Simulation summary

The (110) surface of InN4ScY2 [P4mm, No. 99] (11.9 Å film) was studied in SCAN, where its ionization potential equals 3.63 eV.
Within rev-vdW-DF2, a 2D sheet of ordered GeS0.5Se0.5 [P21/m, No. 11] (2 layers) is found to have an ionization potential of 4.84 eV. In experiments on GeS0.5Se0.5 (alloy, Pnma), the ionisation energy is 5.6 eV (XPS).
The (10-10) surface of w-boron nitride [P63mc, No. 186] (4.4 Å film) was studied in LDA, where its ionization potential equals 6.06 eV.
A 2D sheet of AsClTi was studied in HSEsol (remark: doubtful), where its ionization potential equals 5.39 eV.
Within rev-vdW-DF2, a 2D sheet of BrIPb [P3m1, No. 156] (2 layers) (remark: doubtful) is found to have an ionization potential of 6.49 eV.
Within GGA-PBEsol, the (001) surface of β-platinum(II) iodide (6.8 Å film) is found to have an ionization potential of 5.52 eV.
Within PBE+D3(BJ), a 2D sheet of ordered SnS1.5Se0.5 [Pm, No. 6] (2 layers) (remark: doubtful) is found to have an ionization potential of 6.11 eV.
Within r²SCAN, the (010) surface of fergusonite YNbO4 [C2/c] (10.9 Å film) is found to have an ionization potential of 7.40 eV.
The (100) surface of AsB3N2 [Imm2, No. 44] (8.6 Å film) was studied in BLYP, where its ionization potential equals 5.52 eV.
Within GGA-PBE, the (110) surface of beta-HgS [F-43m] (14.6 Å film) is found to have an ionization potential of 5.60 eV. Measurements on HgS (phase not stated) find an ionisation energy of 5.9 eV (photoelectric threshold).
Within LDA, the (0001) surface of β-Ge3N4 [P63/m] (4.6 Å film) is found to have an ionization potential of 6.24 eV.
Within rSCAN, a sheet of WSSe [R3m] (2 layers) (remark: doubtful) is found to have an ionization potential of 4.46 eV.
Within r²SCAN, the (11-20) surface of PbCdSSe [R3m] (8.0 Å film) is found to have an ionization potential of 5.15 eV.
The (010) surface of SiO2 [Cc] (4.4 Å film) was studied in GGA-PBE, where its ionization potential equals 8.26 eV. Experimentally, SiO2 (amorphous) has an ionisation energy of 9.4 eV.
A sheet of WTe2 was studied in GGA-PBEsol, where its ionization potential equals 4.75 eV.
The (11-20) surface of GePt2SiTi2 [R3m, No. 160] (10.4 Å film) was studied in AM05, where its ionization potential equals 3.88 eV.
Within GGA-PBE, the (11-20) surface of In2PSb [P3m1] (4.4 Å film) is found to have an ionization potential of 5.21 eV.
Within r²SCAN, the (111) surface of vacancy-ordered double perovskite cesium tellurium chloride [Fm-3m, No. 225] (6.2 Å film) is found to have an ionization potential of 6.30 eV.
Within PBE+D3(BJ), the (0001) surface of β-silicon nitride [P63/m, No. 176] (5.9 Å film) is found to have an ionization potential of 6.35 eV.
Within GGA-PBE, a sheet of α-SnO [P4/nmm] (4 layers) is found to have an ionization potential of 4.19 eV. Experimentally, SnO (P4/nmm) has an ionisation energy of 4.65 eV (film, p-type, measured in air, photoelectron spectroscopy in air).
Within rSCAN, the (010) surface of GeSSnTe [Cm, No. 8] (8.4 Å film) is found to have an ionization potential of 4.97 eV.
The (11-20) surface of ordered Cd0.5Hg0.5Te [R3m, No. 160] (4.6 Å film) was studied in HSE, where its ionization potential equals 5.61 eV.
Within LDA, a sheet of BiSbI6 [P312] (2 layers) is found to have an ionization potential of 6.36 eV.
The (110) surface of half-Heusler lithium zinc phosphide (18.3 Å film) was studied in r2SCAN+D3(BJ), where its ionization potential equals 4.18 eV.
Within PBE+D3(BJ), a 2D sheet of ordered SnS0.5Se1.5 [P-3m1, No. 164] (1 layer) is found to have an ionization potential of 6.07 eV.
The (100) surface of ordered In0.8Ga0.2Sb [Imm2, No. 44] (6.8 Å film) was studied in WC, where its ionization potential equals 4.52 eV.
A neutral vacancy on the O sublattice (V_O) in a sheet of CaH2O2 (35-atom cell) was studied in HSE06@PBE (remark: doubtful), where its ionization potential equals 5.44 eV.
A 2D sheet of SSeSn [P63mc, No. 186] (4 layers) was studied in MS2 (remark: doubtful), where its ionization potential equals 6.61 eV.
A thin (100)-oriented layer of HfO2 (hafnium oxide) (about 7 Å thick) was studied in GGA-PBEsol, where its ionization potential equals 5.80 eV.
The (11-20) surface of CuPt-ordered In0.5Ga0.5Sb (6.8 Å film) was studied in HSE, where its ionization potential equals 4.97 eV.
The (110) surface of PbSnTe2 [P4/mmm] (12.7 Å film) was studied in r²SCAN, where its ionization potential equals 4.32 eV.
The (001) surface of rutile-type calcium bromide [P42/mnm, No. 136] (4.4 Å film) was studied in HSE, where its ionization potential equals 8.17 eV.